compound & space group & case & method & remark & result & lab value \\
\hline
Zr3Ti3GaSb2 & P-62m & neutral Sb interstitial, 27-atom cell, from the pure elements & HSE06 & doubtful: it includes the strain energy of another functional's geometry & formation energy E_f 3.58 eV & - \\
(110)-oriented In6P2As3Sb surface & P2/m, No. 10 & 10.3 Å thick film & r²SCAN & - & γ_surf 0.54 J/m^2 & - \\
L12 NbRh3 & - & - & PBEsol & - & atomic volume 14.2 Å3/atom & volume = 14.34 Å³/atom (diffraction) \\
SnSe2 & - & sheet & HSE06@PBE & - & calculated E_gap 1.46 eV & - \\
TbMn2Si2 & I4/mmm & - & PBEsol & not the ground state & near-Fermi-level density of states (DOS, window half-width ≈ 0.4 eV) 1.761 states/eV per atom; spin polarisation of the electronic states near the Fermi level -69.40 %; largest local magnetic moment (spin contribution) 5.931 μB & ordered moment = 9 μB (for Tb) \\
Fe5Sb4 & Imm2, No. 44 & - & PET-OMat-S (machine-learned potential) & - & formation energy 0.03 eV/atom & - \\
2H-YCuO2 & - & - & HSEsol & - & calculated largest gap near E_F 3.925 eV; calculated E_gap (HOMO-LUMO) 3.925 eV & YCuO2 (phase not stated): optical gap = 3.5 eV \\
Y2InGaAl4 & P4/mmm, No. 123 & - & AM05 & - & near-Fermi-level density of states (DOS, window half-width ≈ 0.4 eV) 0.349 states/eV per atom & - \\